DFT results

Crystal, Symmetry, Case, experimental value, Theory, Remark, Result
palladium platinum silver sulfide (PdPt₃Ag₂S₆), #12, -, -, hybrid DFT (HSE06), -, average distance between Pd and its 4 nearest neighbours 2.326 Å; average distance between Pt and its 4 nearest neighbours 2.347 Å
Rb2PbBrI3, Immm, -, -, PET-MAD-S 1.6 (machine-learned potential), -, formation energy from the elements -1.49 eV/atom
intermetallic Ag₂AuCu₅, #65, -, -, EAM (force field), doubtful: it relaxed to a cell whose proportions differ from the given one's by over 8%, "speed of sound (shear waves, polycrystal) 1.562 km s⁻¹; elastic-constant Debye temperature TD 218.1 K"
intermetallic Zr₃Rh₂Cu, #123, -, -, DFT (r2SCAN), -, cell volume per atom 17.5 A^3/atom
zirconium niobium nitride (ZrNb₂N₃), #129, -, -, DFT-PBEsol, -, cell volume per atom 10.9 A^3/atom
YTaO4, I41/amd, -, -, DFT (r2SCAN), -, lowest zone-centre optic mode frequency (negative when imaginary) 88.77 cm⁻¹; mean κ_lat (T = 300 K) 3.276 W/m·K; in-plane (⊥ c) lattice thermal conductivity at 300 K 3.170 W/m·K; c-axis component of the lattice thermal conductivity tensor at 300 K 3.486 W/m·K; average κL at 300 K (isotopically pure) 3.277 W/m·K
AgNCO, P21/m, +2% biaxial strain in the (001) plane, unstrained AgNCO (P21/m): volume 14.89 Å³/atom (diffraction), HSE06+D3, -, cell volume per atom 16.3 A^3/atom
tantalum indium sulfide (TaInS₂), #187, +2.4% uniaxial strain parallel to [0001], -, DFT (r2SCAN), doubtful: two programs disagree under PBEsol, phonon resistivity ρph perpendicular to c at T = 300 K 36.86 μΩ·cm; EPC constant λ 0.626
ZnBeSi₂Sb₃P, #1, -, -, DFT-PBEsol, -, mh* (harmonic average over directions) 0.190 m₀; G_Hill 40.92 GPa; Hill-averaged Young's modulus 101.8 GPa; highest Γ-point phonon frequency of the simulation cell 537.7 cm⁻¹; formation energy referenced to the I4̄ phases of BeZnSi₂P₄ and BeZnSi₂Sb₄ 28.12 meV atom⁻¹; isotropic Poisson ratio (VRH) 0.245
La2IrTe, R-3m, -, -, DFT-PBEsol, -, lowest zone-centre optic mode frequency (negative when imaginary) 76.70 cm⁻¹
intermetallic V₂Pd, #69, -, -, DFT (r2SCAN), -, EPC constant λ 0.826; mean free path of electrons at 300 K 2.890 nm
K2TeI4, I4/mmm, -, -, BEEF-vdW, without LO-TO splitting, top zone-centre optical mode 121 cm⁻¹
SnSi9, Imm2, -, -, DFT (r2SCAN), -, bulk modulus B0 89 GPa
intermetallic Pd₃Rh, #221, keeping the Pd₃Ag lattice, -, rev-vdW-DF2, -, "near-Fermi-level density of states (DOS, window half-width ≈ 0.2 eV) 2.033 states/eV per atom"
intermetallic Nb₂Rh₂In, #139, -, -, DFT-PBEsol, -, "near-Fermi-level density of states (DOS, window half-width ≈ 0.4 eV) 0.831 states/eV per atom; highest Γ-point phonon frequency of the simulation cell 248.1 cm⁻¹"
Zr2NbIr, Ama2, -, -, r2SCAN+D3(BJ)-ATM, -, formation energy from the elements -0.47 eV/atom
PtTiS₂Se₂, #164, under 6 GPa pressure, -, LDA+SOC, -, "near-Fermi-level density of states (DOS, window half-width ≈ 0.2 eV) 0.256 states/eV per atom"
strontium lanthanum silver arsenide (SrLaAg₂As₂), #164, -, -, DFT-PBEsol, -, C33 73.66 GPa; C44 34.00 GPa; ħω_p (directional average) 2.643 eV; in-plane Drude plasma frequency 3.050 eV; Drude plasma frequency for light polarized along c 1.533 eV; ⟨ρλ⟩ (orientational average) 29.43 10⁻¹⁶ Ω m²
intermetallic V₄W, #166, -, -, DFT-PBEsol, -, "near-Fermi-level density of states (DOS, window half-width ≈ 0.2 eV) 1.388 states/eV per atom; G_Hill 53.32 GPa; Hill-averaged Young's modulus 148.0 GPa; C11 284.9 GPa; C12 182.8 GPa; C13 189.3 GPa"
MgK₂GeSe₄, #121, -, -, r2SCAN+D3(BJ), -, average high-frequency dielectric constant 4.681; long-wavelength index of refraction (isotropic average) 2.163; Δn (ne − no) 0.163
potassium lead thallium bromide (KPbTlBr₆), #149, -, -, DFT-PBEsol, -, conduction-band effective mass 0.84 m₀
Re₉CN₂, #189, -, -, hybrid DFT (HSE06), -, formation energy from the elements -0.10 eV/atom
Ag2ZnSiS3Se, Cm, on the lattice of Ag2CdSiS3Se, -, hybrid DFT (HSE06), without LO-TO splitting, top zone-centre optical mode 467 cm⁻¹
Cs3RbTe4, Pm, -, -, DFT-PBEsol, -, cell volume per atom 41.5 A^3/atom